With MACE-MPA-0 (machine-learned potential), we obtain for cubic Al<sub>2</sub>CNb<sub>3</sub> [P4<sub>1</sub>32, cubic] a V/N of 15.1 Å³ per atom.
With r2SCAN+D3(BJ), we obtain for trigonal FIrS [P3m1, trigonal] a V/N of 15.3 Å³ per atom.
Calculations on tetragonal ordered Hf<sub>0.5</sub>Zr<sub>0.5</sub>O<sub>2</sub> [I4<sub>1</sub>/amd, tetragonal] with PET-MAD-S 1.6 (machine-learned potential) yield a V/N of 10.8 Å³ per atom.
Calculations on tetragonal Nb<sub>4</sub>NiPt<sub>3</sub>Si<sub>8</sub> [I-42m, tetragonal] with SOGGA yield a V/N of 14.5 Å³ per atom.
Calculations on tetragonal AgF<sub>4</sub>Sb [P4/mmm, tetragonal] with DFT-r2SCAN yield a V/N of 14.5 Å³ per atom.
With DFT-r2SCAN, we obtain for hexagonal AlAs<sub>3</sub>In<sub>2</sub> [P6<sub>3</sub>mc, hexagonal] a V/N of 26.5 Å³ per atom.
With PET-OMat-S (machine-learned potential), we obtain for orthorhombic Mg<sub>2</sub>Ni<sub>2</sub>Sc<sub>3</sub> [Cmmm, orthorhombic] a V/N of 19.7 Å³ per atom.
Calculations on tetragonal TaZn<sub>8</sub> [I4/mmm, tetragonal] with DFT-PBEsol yield a V/N of 14.2 Å³ per atom.
With PET-MAD-S 1.6 (machine-learned potential), we obtain for Ta4Mo5 [I4/mmm] a V/N of 16.7 Å³ per atom.
Calculations on Rb2PtH6 [Fm-3m] with DFT-PBEsol yield a V/N of 16.6 Å³ per atom.
With PET-OMat-S (machine-learned potential), we obtain for tetragonal C<sub>4</sub>Ti<sub>3</sub>W [I4/mmm, tetragonal] a V/N of 10.2 Å³ per atom.
With PET-OMat-S (machine-learned potential), we obtain for hexagonal AgCa<sub>2</sub> [P-62m, hexagonal] a V/N of 31.0 Å³ per atom.
Calculations on CoMg4Zn4 [P-6] with PET-OMat-S (machine-learned potential) yield a V/N of 17.1 Å³ per atom.
Calculations on monoclinic Au<sub>2</sub>Ba<sub>8</sub>P [C2/m, monoclinic] with DFT-PBEsol yield a V/N of 46.6 Å³ per atom.
Experiment gives SrHI (P4/nmm) a volume of 26.91 Å³/atom (diffraction). With HSE06+D3, we obtain for SrHI [P4/nmm] a V/N of 26.9 Å³ per atom.
When F6PdRb2 (Fm-3m) is measured, the volume is 17.48 Å³/atom (diffraction). Calculations on cubic F<sub>6</sub>PdRb<sub>2</sub> [Fm-3m, cubic] with r2SCAN+D3(BJ)-ATM yield a V/N of 16.9 Å³ per atom.
Calculations on orthorhombic AuCNb<sub>2</sub> [Cmcm, orthorhombic] with DFT-HSE06 yield a V/N of 14.8 Å³ per atom.
Calculations on KMgSbBr4Cl2 [C2] with PET-OMat-S (machine-learned potential) yield a V/N of 34.5 Å³ per atom.
Calculations on trigonal AsHKNa [P3m1, trigonal] with DFT-PBEsol yield a V/N of 23.9 Å³ per atom.
Experimentally, CaPtGe (Pnma) has a volume of 19.59 Å³/atom (diffraction). With DFT-PBEsol, we obtain for CaPtGe [Imm2] a V/N of 19.3 Å³ per atom.
With DFT-PBEsol, we obtain for Ta3Ir4Al [P4/mmm] a V/N of 15.0 Å³ per atom.
Calculations on rhombohedral NSc<sub>2</sub>Sn [R-3m, rhombohedral] with DFT-r2SCAN yield a V/N of 17.0 Å³ per atom.
Calculations on TiZr4In [P2/m] with DFT-PBEsol yield a V/N of 21.0 Å³ per atom.
Calculations on PdNi6 [R-3m] with DFT-r2SCAN yield a V/N of 11.3 Å³ per atom.
Calculations on trigonal AgAl<sub>3</sub>Ni<sub>2</sub> [P3m1, trigonal] with EAM (force field) (remark: doubtful: it relaxed to a cell whose proportions differ from the given one's by over 8%) yield a V/N of 15.0 Å³ per atom.
With HSE12, we obtain for Ta6RhNi [Pm-3] a V/N of 16.5 Å³ per atom.
Calculations on trigonal Al<sub>2</sub>B<sub>3</sub>InP<sub>3</sub>Sb<sub>3</sub> [P31m, trigonal] with PBEsol+D3 yield a V/N of 19.9 Å³ per atom.
Calculations on Au2In2SnBi [Cm] with PET-MAD-S 1.6 (machine-learned potential) yield a V/N of 25.2 Å³ per atom.
With PET-OMAD-S (machine-learned potential), we obtain for tetragonal Pt<sub>2</sub>ScZn [P4/mmm, tetragonal] a V/N of 15.6 Å³ per atom.
Calculations on triclinic ordered In<sub>0.5</sub>Al<sub>0.5</sub>Se [P-1, triclinic] with DFT-PBEsol yield a V/N of 25.9 Å³ per atom.
With DFT-r2SCAN, we obtain for rhombohedral B<sub>2</sub>BaBiO<sub>7</sub>Sb [R3, rhombohedral] a V/N of 14.2 Å³ per atom.
With DFT-PBEsol, we obtain for hexagonal PdScY [P-62m, hexagonal] a V/N of 22.2 Å³ per atom.